formula & symmetry & case & functional & remark & result & expt. \\
\hline
Cd3ZnO8 & R-3, #148 & - & MACE-MPA-0 (machine-learned potential) & - & transverse acoustic velocity v_T in polycrystalline form 2.464 km/s; Debye temperature from elastic constants 358.6 K & - \\
(100) SnCd2GeP4 surface & I-4, #82 & 11.6 Å thick & DFT (r2SCAN) & - & ionization energy 5.14 eV & - \\
YCo2Ge2 & I4/mmm & (100) surface, 3.9 Å film & DFT (r2SCAN) & - & DOS within ~0.2 eV of E_F 0.936 states/eV per atom & - \\
B82-Zr2Al & P63/mmc & - & DFT (PBEsol) & - & calculated band gap E_g 0.00 eV & Zr2Al (phase not stated): band gap 0 eV (metallic, no gap) \\
SrPbSe2 & P4/mmm & (110) surface, 9.2 Å film & BLYP & doubtful: it includes the strain energy of another functional's geometry & surface energy per unit area 0.16 J/m^2 & - \\
(11-20) CuAg3 surface & R-3m, #166 & 7.0 Å thick & DFT (PBEsol) & - & surface energy per unit area 1.21 J/m^2 & - \\
(101) scheelite-type VScO4 surface & - & 13.2 Å thick & hybrid DFT (HSE06) & - & electron affinity 3.34 eV & - \\
(10-10) InAgSr surface & P-62m, #189 & 13.5 Å thick & vdW-DF-cx & doubtful: it includes the strain energy of another functional's geometry & surface energy per unit area 0.95 J/m^2 & - \\
AlSr2O4 & I4/mmm, #139 & - & SevenNet-l3i5 (machine-learned potential) & - & atomic volume 13.2 A^3/atom & - \\
BiIr4As3S4 & R3, #146 & - & DFT (r2SCAN) & - & atomic volume 17.3 A^3/atom & - \\
InCuTe2 & R3m, #160 & - & DFT (PBEsol) & - & atomic volume 29.5 A^3/atom & InCuTe2 (I-42d): volume 29.33 Å³/atom (diffraction) \\
Pd2SnSe3 & P-3 & neutral He interstitial, 36-atom cell, from the pure elements & optB88-vdW & doubtful: it includes the strain energy of another functional's geometry & defect formation energy 0.92 eV & - \\
Ga3Ru2Ca & Cmcm, #63 & Au_Ru center, site fraction 1/8 & hybrid DFT (HSE06) & - & DOS within ~0.4 eV of E_F 0.395 states/eV per atom & - \\
Zn11Y3 & C2/m, #12 & O_i (q = 0) center, 28-atom host supercell & MS-B86bl & - & DOS within ~0.4 eV of E_F 0.398 states/eV per atom & - \\
SrBa5S4O2 & C2/m, #12 & - & SevenNet-0 (machine-learned potential) & - & G_VRH 25.02 GPa; E_VRH 64.17 GPa; maximum zone-centre vibrational frequency of the computational cell 256.7 cm⁻¹; Poisson's ratio (Voigt–Reuss–Hill average) 0.282; longitudinal sound speed in the polycrystalline material 4.285 km/s; transverse acoustic velocity v_T in polycrystalline form 2.359 km/s & - \\
Rh3ZrY2 & P-3m1, #164 & Sr_Y center, site fraction 1/12 & DFT-LDA & doubtful: it includes the strain energy of another functional's geometry & substitutional energy 1.38 eV & - \\
HgAgRbSe2 & C2/m, #12 & - & hybrid DFT (HSE06) & - & calculated direct band gap 0.848 eV & - \\
AlTa5Si2 & Fmmm, #69 & In_Al center, site fraction 1/4 & DFT (r2SCAN) & - & DOS within ~0.4 eV of E_F 0.266 states/eV per atom & - \\
TaTiO4 & Cmm2, #35 & Pt_Ti center (site 2 of 3), site fraction 1/6 & hybrid DFT (HSE06) & - & DOS within ~0.4 eV of E_F 0.077 states/eV per atom; DOS spin polarization near E_F 53.86 %; net spin magnetic moment per cell 4 Bohr magnetons; largest on-site spin moment 0.701 Bohr magnetons & - \\
fergusonite NbYO4 & C2/c, #15 & Br_O center (4-fold site), site fraction 1/16 & SCAN & - & net spin magnetic moment per cell 1 Bohr magnetons; largest on-site spin moment 0.708 Bohr magnetons & - \\
FeBi2 & I4/mcm & (101) surface, 8.7 Å film & hybrid DFT (HSE06) & - & calculated band gap E_g 0.00 eV & - \\
(101) HfCuP2 surface & P4/nmm, #129 & 9.9 Å thick & N12 & - & calculated band gap E_g 0.00 eV & - \\
TiSbP3 & Pm, #6 & - & vdW-DF-cx & doubtful: it includes the strain energy of another functional's geometry & alloy formation enthalpy from the Cmmm parent compounds TiP4 and TiSb4 62.15 meV per atom & - \\
AlCu2Hf & P63/mmc, #194 & Sn_Al center, site fraction 1/8 & DFT (PBEsol) & - & DOS within ~0.4 eV of E_F 0.342 states/eV per atom & - \\
(110) Al2FeMn surface & Fm-3m, #225 & 8.2 Å thick & PBEsol+DMFT & - & calculated band gap E_g 0.00 eV & - \\
Hf5Si4 & P63/mcm, #193 & - & DFT (PBEsol) & - & stiffness matrix element C33 279.4 GPa; stiffness matrix element C44 92.62 GPa; Poisson's ratio (Voigt–Reuss–Hill average) 0.230 & - \\
AlNi4PdP & P4/mmm, #123 & Ge_Al center, site fraction 1/4 & rVV10 & doubtful: it includes the strain energy of another functional's geometry & substitutional energy 1.40 eV & - \\
CuGe2P3 & Cc, #9 & V_P (q = 0) center (site 3 of 3), 36-atom supercell, referenced to the pure elements & hybrid DFT (HSE06) & doubtful: it includes the strain energy of another functional's geometry & defect formation energy 2.50 eV & - \\
PtHf3S4Te4 & P2/m, #10 & - & r2SCAN+D3(BJ) & - & DOS within ~0.4 eV of E_F 0.249 states/eV per atom & - \\
W3S4Te2 & Cm, #8 & atomically thin sheet, 2-layer & r2SCAN+D3(BJ) & doubtful & electron affinity 3.17 eV & - \\
(010) KNO2 surface & P21/c, #14 & 4.8 Å thick & hybrid DFT (HSE06) & - & calculated direct band gap 4.766 eV & - \\
Zn2STe & Cm, #8 & S_Zn (q = 0) center (site 2 of 6), 36-atom supercell, referenced to the pure elements & SCAN+rVV10 & doubtful: it includes the strain energy of another functional's geometry & defect formation energy 2.61 eV & - \\